PET-OMAD-S+D3(BJ) (machine-learned potential) gives Ga4TeS3 (space group Cm) a cell volume per atom of 22.4 Å³ per atom.

HSE06 gives triclinic ordered Sr1.5Ca0.5Al2O5 (space group P1) a cell volume per atom of 12.3 Å³ per atom.

SevenNet-l3i5 (machine-learned potential) gives hexagonal niobium platinum germanide NbPtGe (space group P-6m2) a cell volume per atom of 16.6 Å³ per atom.

AM05 predicts that trirutile ZnTa2O6 has a cell volume per atom of 11.5 Å³ per atom. Experiment gives ZnTa2O6 (Pbcn) a volume of 11.32 Å³/atom (diffraction).

HISS+SOC predicts that orthorhombic ordered In0.75Ga0.25Sb0.5As0.5 (space group Amm2) has a cell volume per atom of 31.1 Å³ per atom.

r2SCAN+rVV10 gives Tl2SnF2Br2Cl2 (space group C2/m) a cell volume per atom of 25.6 Å³ per atom.

PBEsol gives monoclinic Co2PtNi6 intermetallic (space group C2/m) a cell volume per atom of 11.0 Å³ per atom.

MACE-MPA-0 (machine-learned potential) predicts that tetragonal Bi8O8Te3S (space group P4/mmm) has a cell volume per atom of 19.9 Å³ per atom.

PBEsol gives orthorhombic ZrTiZnGa intermetallic (space group F222) a cell volume per atom of 16.5 Å³ per atom.

r²SCAN predicts that orthorhombic beryllium zinc telluride BeZnTe2 (space group Pmn21) has a cell volume per atom of 25.3 Å³ per atom.

PBEsol predicts that tetragonal K2NaTiOF5 (space group I4mm) has a cell volume per atom of 14.4 Å³ per atom.

SevenNet-0 (machine-learned potential) predicts that orthorhombic ordered TiTa0.5Nb0.5O4 (space group Immm) has a cell volume per atom of 11.5 Å³ per atom.

PBEsol gives Zn2Ga2Al3 (space group C2/m) a cell volume per atom of 16.0 Å³ per atom.

PBEsol gives monoclinic Pd8SbP2 (space group C2/m) a cell volume per atom of 15.0 Å³ per atom.

PBEsol gives monoclinic manganese copper iron germanide Mn3CuFe2Ge6 (space group C2/m) a cell volume per atom of 14.2 Å³ per atom.

r²SCAN predicts that tetragonal Co2Cu5 intermetallic (space group I4/mmm) has a cell volume per atom of 11.3 Å³ per atom.

r²SCAN gives monoclinic ordered MgGa0.5AlIn0.5O4 (space group Cm) a cell volume per atom of 10.4 Å³ per atom.

PET-OMAD-S (machine-learned potential) gives orthorhombic Cd8La2LiZn intermetallic (space group Pmm2) a cell volume per atom of 22.4 Å³ per atom.

MACE-MPA-0 (machine-learned potential) gives Hf4O5 (space group I4/m) a cell volume per atom of 12.3 Å³ per atom.

PET-OMAD-S (machine-learned potential) gives Al6PAs5 (space group Cm) a cell volume per atom of 22.5 Å³ per atom.

PET-OMat-S (machine-learned potential) predicts that orthorhombic Pd6NiIn5 intermetallic (space group Immm) has a cell volume per atom of 17.2 Å³ per atom.

LDA predicts that monoclinic ordered TiBr2I0.5Cl0.5 (space group Pm) has a cell volume per atom of 26.1 Å³ per atom.

EAM (force field) gives orthorhombic Ta4Au intermetallic (space group Fmmm) (remark: doubtful: it relaxed to a cell whose proportions differ from the given one's by over 8%) a cell volume per atom of 18.2 Å³ per atom.

PET-OMat-S (machine-learned potential) gives cubic ordered LaSe0.75S0.25 (space group Pm-3m) a cell volume per atom of 27.7 Å³ per atom.